Task: estimate the DFT-PBE result for cryolite-type Na3GdCl6 (space group P21/c).
Answer: calculated direct band gap 2.95 eV

Q: What does a learned potential give for cubic K2CuIO6 (space group No. 225)?
A: The energy above this crystal of the lowest-lying other polymorph found in a search (ML potential only, both structures optimized) is -145 meV per atom.

Q: What does DFT (r2SCAN) give for rhombohedral Y2NbBe4S (space group No. 160)?
A: The G is 65 GPa and the Young's modulus (Y) is 161 GPa.

Task: estimate the DFT-PBE result for rhombohedral iron triantimonide (space group No. 167).
Answer: ρ 7.55 g/cc, energy above the convex hull of competing phases 198 meV per atom, atomization energy per atom 3.07 eV per atom and DOS at the Fermi level 0.90 per eV per atom

Task: estimate the DFT (r2SCAN) result for monoclinic Zn4MnSe5 (space group No. 8).
Answer: formation energy per atom -0.86 eV per atom

Task: estimate the hybrid DFT (HSE06) result for cubic Mg2Hg2SF6 (space group No. 227).
Answer: calculated E_gap 4.32 eV

Q: What does DFT (r2SCAN) give for hexagonal ScMn6AlGe5 (space group No. 187)?
A: The calculated E_gap is 0.00 eV.

Task: estimate the PBEsol+DMFT at 600 K result for monoclinic LiLa2RhO6 (space group No. 14) (double counting: following, kelvin: 600).
Answer: magnetic-ion contribution to the states at the poorer edge of the DMFT gap (0 if there is no gap or a wide band sets it) 0.0 %

Task: estimate the DFT (r2SCAN) result for hexagonal U2Co3Si (space group No. 194).
Answer: formation energy per atom -0.39 eV per atom

Task: estimate the DFT (r2SCAN) result for rhombohedral RbYTe2 (space group No. 166).
Answer: formation energy per atom -1.67 eV per atom

Q: What does DFT (r2SCAN) give for monoclinic KSbSe2 (space group No. 9)?
A: The mean atomic volume is 40.4 Å³/atom.
Experiment gives KSbSe2 (P-1) a volume of 30.48 Å³/atom (diffraction).

Q: What does r²SCAN+U+V (U and V by linear response) give for monoclinic chromium(II,III) fluoride (space group No. 15) (element: Cr)?
A: The maximum local magnetic moment (r2SCAN+U+V) is 3.11 Bohr magnetons.

Task: estimate the DFT (r2SCAN) result for orthorhombic Sc5NiSi4 (space group No. 63).
Answer: ρ 3.65 g/cc, energy above the convex hull of competing phases 68 meV per atom, atomization energy per atom 5.14 eV per atom and DOS at the Fermi level 0.71 per eV per atom

Q: What does DFT (r2SCAN) give for monoclinic LiTlCoS2 (space group No. 14)?
A: The mean atomic volume is 20.8 Å³/atom.

Task: estimate the DFT (r2SCAN) result for ZrIrH6Te (space group C2/m).
Answer: ρ 5.57 g/cc, energy above the convex hull of competing phases 50 meV per atom and atomization energy per atom 3.52 eV per atom

Task: estimate the DFT-PBE result for hexagonal Ni2SiSe (space group No. 187).
Answer: mean atomic volume 14.1 Å³/atom

Q: What does r²SCAN+U give for Ni4Co2U2O11 (space group I4/mmm)?
A: The mean atomic volume is 12.4 Å³/atom.

Task: estimate the PBE0 result for Rb2HfF6 (space group R-3).
Answer: mean atomic volume 29.7 Å³/atom
In the lab, Rb2HfF6 (P-3m1) shows a volume of 17.43 Å³/atom (diffraction).

Q: What does hybrid DFT (HSE06) give for rhombohedral tricalcium silicate (space group No. 148)?
A: The calculated direct band gap is 6.01 eV.

Task: estimate the DFT-PBE result for ilmenite-type sodium manganese trichloride.
Answer: mean atomic volume 24.0 Å³/atom
Experiment gives NaMnCl3 (R-3) a volume of 23.36 Å³/atom (diffraction).

Task: estimate the r²SCAN+U result for monoclinic Na2CoRuO4 (space group No. 10).
Answer: ρ 5.19 g/cc and energy above the convex hull of competing phases -19 meV per atom

Task: estimate the DFT (r2SCAN) result for cubic NaTl2YF6 (space group No. 225).
Answer: ρ 6.17 g/cc, energy above the convex hull of competing phases 41 meV per atom and atomization energy per atom 4.58 eV per atom

Task: estimate the DFT (r2SCAN) result for monoclinic K2TaSbO6 (space group No. 12).
Answer: ρ 5.03 g/cc, energy above the convex hull of competing phases 41 meV per atom and atomization energy per atom 5.24 eV per atom

Q: What does DFT (r2SCAN) give for tetragonal potassium copper trifluoride (space group No. 127)?
A: The total magnetic moment per atom is 0.00 μB/atom.